{"formula": "TiTaAl4", "sg": "Amm2", "case": "Pb substituting for Al (site 2 of 4), 1 in 24", "xc": "DFT-PBEsol", "density of states within about 0.4 eV of the Fermi level [states/eV per atom]": 0.456}
{"formula": "4H-SiC", "sg": "P63mc", "case": "neutral C interstitial, 32-atom cell, C-rich", "xc": "optB86b-vdW", "remark": "doubtful: it includes the strain energy of another functional's geometry", "formation energy [eV]": 6.6}
{"formula": "HfZrO4", "sg": "P21, monoclinic", "case": "(100) face, slab thickness = 15.1 Å", "xc": "DFT-PBEsol", "mean distance to the nearest neighbour [Å]": 2.043, "distance between the film's outermost nuclei [Å]": 14.27, "shortest distance between two atoms [Å]": 1.940}
{"formula": "ferroelectric orthorhombic ZrO2", "case": "(100) face, slab thickness = 10.5 Å", "xc": "HSE06@PBE", "ionization potential [eV]": 8.5}
{"formula": "TiWN2", "sg": "Pmm2, orthorhombic", "case": "neutral W vacancy (V_W), 32 atoms per supercell", "xc": "DFT-r2SCAN", "mean outward shift of the defect site's first shell of neighbours [Å]": 0.106, "largest shift of a host atom [Å]": 0.141}
{"formula": "PdZn", "sg": "R-3m, rhombohedral", "case": "(11-20) face, slab thickness = 8.5 Å", "xc": "DFT (LDA)", "mean distance to the nearest neighbour [Å]": 2.518, "distance between the film's outermost nuclei [Å]": 7.093, "shortest distance between two atoms [Å]": 2.487}
{"formula": "alpha-Sn", "sg": "Fd-3m, cubic", "case": "(001) face, 16.4-Å-thick slab passivated with hydrogen", "xc": "DFT-PBEsol", "ionization potential [eV]": 4.6}
{"formula": "Cs2TiCl3Br3", "sg": "R3m, rhombohedral", "case": "(11-20) face, slab thickness = 7.4 Å", "xc": "DFT-HSE06", "electron affinity [eV]": 4.2}
{"formula": "Ge4SnSiN8", "sg": "Pm, monoclinic", "xc": "PET-OMAD-S (machine-learned potential)", "shear modulus (Hill average) [GPa]": 66.02, "Young's modulus (Hill average) [GPa]": 171.7, "highest zone-centre vibration of the computed cell [cm⁻¹]": 929.8, "energy of mixing from Ge2SiN4 and Ge2SnN4 in the Pm structure [meV/atom]": 30.13}
{"formula": "TlCl", "sg": "Fm-3m, cubic", "case": "(001) face, slab thickness = 13.1 Å", "xc": "DFT-PBEsol", "ionization potential [eV]": 5.6}
{"formula": "Ti2O", "case": "(10-10) film, about 10 Å thick", "xc": "PW91", "density of states within about 0.2 eV of the Fermi level [states/eV per atom]": 1.239}
{"formula": "WSSe", "sg": "R3m, rhombohedral", "xc": "DFT-PBE", "calculated band gap [eV]": 0.8, "observed": "WSSe (R3m): optical gap = 1.77 eV (film, 1 layer, 295 K, micro-photoluminescence peak)"}
{"formula": "MgHgZn3S5", "sg": "Cm", "xc": "DFT-PBEsol", "calculated widest gap near the Fermi level [eV]": 0.918, "calculated gap between filled and empty levels [eV]": 0.918}
{"formula": "YCd4SbS2O2", "sg": "P4/mmm, tetragonal", "xc": "MACE-MPA-0 (machine-learned potential)", "volume [Å³/atom]": 22}
{"formula": "In2GaP3", "sg": "Imm2, orthorhombic", "case": "(010) face, slab thickness = 6.1 Å", "xc": "WC", "remark": "doubtful: it includes the strain energy of another functional's geometry", "surface energy [J/m2]": 0.8}
{"formula": "WVS4", "sg": "P-6m2, hexagonal", "case": "neutral vanadium self-interstitial, 24 atoms per supercell", "xc": "r2SCAN+D3(BJ)", "remark": "doubtful: the cells may differ in a second way, such as a distortion that only some of them made, so their differences needn't come from the stated change", "density of states within about 0.4 eV of the Fermi level [states/eV per atom]": 0.290}
{"formula": "CoNi2Cu", "sg": "P4mm, tetragonal", "case": "(110) face, slab thickness = 5.3 Å", "xc": "PET-OMat-S (machine-learned potential)", "surface energy [J/m2]": 2.3}
{"formula": "W2MoSi6", "sg": "C222", "case": "(001) surface, 6.6 Å film", "xc": "DFT-PBE", "surface energy [J/m2]": 2.1}
{"formula": "LaAuAl3", "sg": "I4mm, tetragonal", "xc": "DFT-PBE", "remark": "doubtful: it includes the strain energy of another functional's geometry", "formation energy [eV/atom]": -0.7}
{"formula": "Na5LiC6", "sg": "Imm2", "case": "(010) surface, 18.2 Å film", "xc": "WC", "electron affinity [eV]": 1.2}
{"formula": "HfZr2TiO8", "sg": "I-42m, tetragonal", "case": "neutral Zr vacancy (V_Zr), 24 atoms per supercell", "xc": "DFT-PBEsol", "remark": "doubtful", "net spin moment of the cell [μB]": 2, "largest spin moment on one atom [μB]": 0.584}
{"formula": "YVSi2", "sg": "Pmc21, orthorhombic", "xc": "PET-OMat-S (machine-learned potential)", "volume [Å³/atom]": 17}
{"formula": "MnBi2Te4", "sg": "R-3m, rhombohedral", "xc": "PBE+rVV10L+U", "calculated widest gap near the Fermi level [eV]": 0.355, "calculated gap between filled and empty levels [eV]": 0.355, "observed": "band gap = 0.17 eV (single crystal, 30 K, infrared interband onset)"}
{"formula": "orthorhombic RuB2", "case": "(100) face, slab thickness = 5.7 Å", "xc": "DFT-PBEsol", "calculated band gap [eV]": 0.0, "observed": "bulk RuB2 (orthorhombic layered, puckered boron honeycomb, Pmmn): band gap = 0 eV (metallic, no gap)"}
{"formula": "MgCd3Te4", "sg": "R3m, rhombohedral", "case": "As at the Te position (As_Te) (site 1 of 4), 6.25% As doping", "xc": "DFT-PBEsol", "lattice constant a [Å]": 4.547, "lattice constant c [Å]": 44.83, "mean distance from the doped site to its 4 nearest neighbours [Å]": 2.590, "change in volume per atom [%]": -1.510}
{"formula": "MoPI", "sg": "P63mc, hexagonal", "case": "nanosheet, 3L", "xc": "PBE+D3(BJ)", "density of states within about 0.2 eV of the Fermi level [states/eV per atom]": 0.393}
{"formula": "IrPdSi2", "sg": "Pmn21, orthorhombic", "case": "(100) face, slab thickness = 7.0 Å", "xc": "DFT (LDA)", "remark": "doubtful: it includes the strain energy of another functional's geometry", "surface energy [J/m2]": 2.3}
{"formula": "ScAuGe", "sg": "P63mc, hexagonal", "case": "(10-10) face, slab thickness = 14.9 Å", "xc": "DFT-r2SCAN", "density of states within about 0.2 eV of the Fermi level [states/eV per atom]": 0.370}
{"formula": "SbVS4", "sg": "P-6m2, hexagonal", "case": "Pb at the Sb position (Pb_Sb), on 1 of 4 sublattice sites", "xc": "DFT (LDA)", "density of states within about 0.4 eV of the Fermi level [states/eV per atom]": 0.620, "spin polarisation near the Fermi level [%]": -5.74, "largest spin moment on one atom [μB]": 0.267}
{"formula": "YPdAl", "sg": "P31m", "case": "neutral Pd vacancy (next to 3 Al and 6 Y), 27-atom cell", "xc": "DFT-r2SCAN", "mean outward shift of the defect site's first shell of neighbours [Å]": 0.026, "largest shift of a host atom [Å]": 0.126}
{"formula": "Mg2ZnCd3O6", "sg": "Cm, monoclinic", "xc": "DFT-r2SCAN", "lattice constant a [Å]": 17.90, "lattice constant b [Å]": 3.368, "lattice constant c [Å]": 5.869}
{"formula": "TiPtSi2", "sg": "Pmn21, orthorhombic", "case": "(010) face, slab thickness = 10.9 Å", "xc": "DFT-r2SCAN", "remark": "doubtful: it includes the strain energy of another functional's geometry", "surface energy [J/m2]": 1.7}